Simulation summary

α-iron / r²SCAN+rVV10 / single-crystal elastic constant C12 150.3 GPa / single-crystal elastic constant C44 104.9 GPa / highest spin magnetic moment among all atomic sites 2.778 μ_B [observed: C12 = 146 GPa (single crystal, derived from measured Young's and shear moduli), C44 = 116 GPa (α, 298 K), ordered moment = 2.2 μB (for Fe, neutron scattering)]
Co (Fm-3m) / PBE / single-crystal elastic constant C12 165.3 GPa / single-crystal elastic constant C44 142.6 GPa / highest spin magnetic moment among all atomic sites 1.757 μ_B / ν (Hill average) 0.287 / longitudinal sound velocity v_l (polycrystalline) 6.195 km s⁻¹ / polycrystalline transverse sound velocity 3.385 km s⁻¹ [observed: C12 = 160 GPa (298 K), C44 = 92 GPa (298 K), Poisson's ratio = 0.337 (β (fcc), 298 K); Co (P63/mmc): longitudinal speed of sound = 5.732 km/s, transverse speed of sound = 3000 m/s, or 3 km/s; Co (cubic close-packed (fcc), nanocrystalline, Fm-3m): ordered moment = 1.8 μB (film, 21.6 nm, for Co, 300 K, SQUID magnetometry)]